Simulation summary

crystal, space group, system, method, result, experimental value
HfWTi2O8, Pm, -0.5% biaxial strain in the (001) plane, PBEsol, a 4.697 Å; lattice parameter b 2.978 Å; c 9.495 Å; ρ_calc 7.328 g/cc; average nearest-neighbor distance 1.964 Å; smallest first-neighbour distance of titanium 1.919 Å, -
ordered Hf0.25Ti0.75O2, Cmmm, uniaxial strain ε = -1.5% along [010], PBEsol, a 6.542 Å; lattice parameter b 6.496 Å; c 6.056 Å; ρ_calc 5.809 g/cc; average nearest-neighbor distance 1.958 Å; smallest first-neighbour distance of titanium 1.944 Å, -
Cu2ClBr, Amm2, -, PBEsol, a 3.457 Å; lattice parameter b 3.506 Å; c 11.28 Å; ρ_calc 5.891 g/cc; average nearest-neighbor distance 2.508 Å, -
ordered W0.5Mo0.5Se2, P-6m2, "(0001) biaxial strain, ε = +3%", PBE+D3(BJ), a 3.375 Å; c 12.60 Å; ρ_calc 7.962 g/cc; average nearest-neighbor distance 2.550 Å; smallest first-neighbour distance of tungsten 2.553 Å; longest W–X distance (X = first-shell neighbor) 2.553 Å, -
palladium thiophosphate, P-3m1, uniaxial strain ε = -3% along [1-100], PBE+D3(BJ), a 6.659 Å; c 7.309 Å; ρ_calc 3.696 g/cc; average nearest-neighbor distance 2.111 Å; smallest first-neighbour distance of phosphorus 1.915 Å; longest P–X distance (X = first-shell neighbor) 2.125 Å, "unstrained Pd3P2S8 (P-3m1): a = 6.836, c = 7.239 Å (diffraction)"
ordered W0.5Mo0.5SeTe, P3m1, external pressure of 0.5 GPa, PBE+D3(BJ), a 3.380 Å; c 13.13 Å; ρ_calc 8.859 g/cc; average nearest-neighbor distance 2.598 Å; smallest first-neighbour distance of molybdenum 2.536 Å; longest Mo–X distance (X = first-shell neighbor) 2.709 Å, -
zinc silicon nitride, P3m1, "(0001) biaxial strain, ε = +2.4%", PBE, a 3.146 Å; c 5.219 Å; ρ_calc 4.508 g/cc; average nearest-neighbor distance 1.809 Å; smallest first-neighbour distance of zinc 1.976 Å; longest Zn–X distance (X = first-shell neighbor) 2.133 Å, -
Y2HfTiO7, Cm, "(100) biaxial strain, ε = +0.5%", PBEsol, a 6.718 Å; lattice parameter b 9.440 Å; c 5.408 Å; ρ_calc 5.085 g/cc; average nearest-neighbor distance 1.942 Å; smallest first-neighbour distance of hafnium 1.952 Å, -